{"compound": "HgZn3Te4", "space_group": "Pmm2", "system": "neutral Te interstitial, 32-atom cell", "method": "DFT-LDA", "computed width of the largest electronic gap close to EF [eV]": 0.685, "computed HOMO-LUMO gap [eV]": 0.685}
{"compound": "orthorhombic Y3ScO6", "space_group": "Cmc21, orthorhombic", "system": "Vac_Sc^{×} defect, 40-atom cell", "method": "r²SCAN+D3(BJ)", "computed width of the largest electronic gap close to EF [eV]": 3.841, "computed HOMO-LUMO gap [eV]": 0.565}
{"compound": "monoclinic monocalcium aluminate (CaAl2O4)", "space_group": "P21/m, monoclinic", "method": "CAM-B3LYP", "computed width of the largest electronic gap close to EF [eV]": 10.22, "computed HOMO-LUMO gap [eV]": 10.22}
{"compound": "K4AuCuAs2", "space_group": "C2/m", "method": "vdW-DF3-opt2", "computed width of the largest electronic gap close to EF [eV]": 1.070, "computed HOMO-LUMO gap [eV]": 1.070}
{"compound": "cubic perovskite cesium manganese chloride", "system": "Vac_Mn^{×} defect, 40-atom cell", "method": "HSE06 hybrid DFT", "computed width of the largest electronic gap close to EF [eV]": 2.999, "net magnetic moment of the simulation cell (spin only) [μB]": 3, "max. atomic spin moment ms [μB]": 4.504}
{"compound": "TlSnCl3", "space_group": "P-1", "method": "HSE06 hybrid DFT", "computed width of the largest electronic gap close to EF [eV]": 3.479, "computed HOMO-LUMO gap [eV]": 3.479}
{"compound": "ordered Zr0.5Ti0.5I2", "system": "Vac_I^{×} defect (site 2 of 4) in a sheet, 36-atom cell", "method": "r2SCAN meta-GGA", "remark": "doubtful: the cells may be in different spin or electronic states, so their differences needn't come from the stated change", "computed width of the largest electronic gap close to EF [eV]": 0.500}
{"compound": "orthorhombic ScGa2N3", "space_group": "Cmc21, orthorhombic", "method": "r²SCAN+rVV10", "computed width of the largest electronic gap close to EF [eV]": 2.876, "computed HOMO-LUMO gap [eV]": 2.876}
{"compound": "pyrite-type platinum pernitride", "system": "Rh_Pt defect, 1 in 16", "method": "HSE06 hybrid DFT", "computed width of the largest electronic gap close to EF [eV]": 2.147, "computed HOMO-LUMO gap [eV]": 0.000}
{"compound": "tetragonal ordered Hf0.5Zr0.5O2", "space_group": "I41md, tetragonal", "method": "DD-r²SCANH", "computed width of the largest electronic gap close to EF [eV]": 6.662, "computed HOMO-LUMO gap [eV]": 6.662}
{"compound": "monoclinic Cd5S2SeTe2", "space_group": "Cm, monoclinic", "system": "Se_S^{×} defect (site 1 of 2), 30-atom cell", "method": "evGW0@PBEsol", "computed width of the largest electronic gap close to EF [eV]": 0.953, "computed HOMO-LUMO gap [eV]": 0.953}
{"compound": "triclinic Fe3Al2Si3", "space_group": "P-1, triclinic", "experiment": "band gap 0.18 eV (polycrystal, Arrhenius plot of resistivity)", "method": "HSE06 hybrid DFT", "computed width of the largest electronic gap close to EF [eV]": 1.066, "computed HOMO-LUMO gap [eV]": 1.066}